Computed values

PdNi (R-3m, #166), -0.5% uniaxial deformation along [11-20] | SevenNet-l3i5 (machine-learned potential) | volume per atom: 13.4 Å^3/atom
Pb2Bi2Se5 (P-3m1, #164) | DFT (LDA) | volume per atom: 27.5 Å^3/atom
In2GaAlO6 (R3, #146), biaxial ε∥ = +2.4%, (0001) plane | SevenNet-l3i5 (machine-learned potential) | volume per atom: 11.6 Å^3/atom
VCo2Al (Fm-3m, #225) | MACE-MPA-0 (machine-learned potential) | volume per atom: 11.9 Å^3/atom
TiTa (Cmmm, #65) | DFT (LDA) | volume per atom: 16.5 Å^3/atom
AuHF2 (P4/mmm, #123) | PET-MAD-S 1.6 (machine-learned potential) | volume per atom: 15.2 Å^3/atom
half-Heusler MnPdSb | optB86b-vdW | volume per atom: 19.6 Å^3/atom [measured: volume = 20.16 Å³/atom (diffraction)]
BaC8 (Fddd, #70) | RPBE | volume per atom: 12.9 Å^3/atom
TaMo2N3 (P-3m1, #164), external pressure of 9 GPa | DFT-PBEsol | volume per atom: 9.9 Å^3/atom
Ta2TiVB4 (P2/m) | DFT-PBEsol | volume per atom: 11.2 Å^3/atom
Y4As2Se3 (P-6m2, #187) | DFT-PBEsol | volume per atom: 26.7 Å^3/atom
CsScI4 (Cmmm, #65) | DFT-r2SCAN | volume per atom: 50.8 Å^3/atom
ZrTiV2Co4Si4 (Pm, #6) | PET-OMat-S (machine-learned potential) | volume per atom: 13.0 Å^3/atom
Ba2CdAs2 (Cmc21) | DFT-PBEsol | volume per atom: 31.4 Å^3/atom [measured: volume = 32.18 Å³/atom (150 K, diffraction)]
GaAl4Sb5 (Imm2, #44) | DFT-PBEsol | volume per atom: 29.2 Å^3/atom
SnS2 (Fd-3m) | PET-OMAD-S+D3(BJ) (machine-learned potential) | volume per atom: 21.7 Å^3/atom
beta-LiAl (Fd-3m), at 12 GPa | DFT-r2SCAN | volume per atom: 13.4 Å^3/atom
kyanite (Al2SiO5) (P-1, #2), external pressure of 3 GPa | DFT-PBEsol | volume per atom: 9.1 Å^3/atom [measured: Al2SiO5 (P-1) at ambient pressure: volume = 9.19 Å³/atom (diffraction)]
RuCo2TiSi8 (P4/mmm, #123) | SevenNet-l3i5 (machine-learned potential) | volume per atom: 14.4 Å^3/atom
Sr2ZrRuO6 (P4/mmm, #123) | DFT-PBEsol (remark: not the ground state; doubtful) | volume per atom: 13.0 Å^3/atom
Sc5In2N7 (R-3m) | MACE-MPA-0 (machine-learned potential) | volume per atom: 11.9 Å^3/atom
21R-SiC (R3m) | SevenNet-l3i5 (machine-learned potential) | volume per atom: 10.5 Å^3/atom [measured: SiC (P3m1): volume = 10.35 Å³/atom (diffraction)]
Sr2RuTiO6 (P4/mmm, #123) | DFT-PBE | volume per atom: 12.3 Å^3/atom
Ba2ZrTiO6 (P4/mmm, #123), external pressure of 2 GPa | rigid-ion Morse (force field) | volume per atom: 13.7 Å^3/atom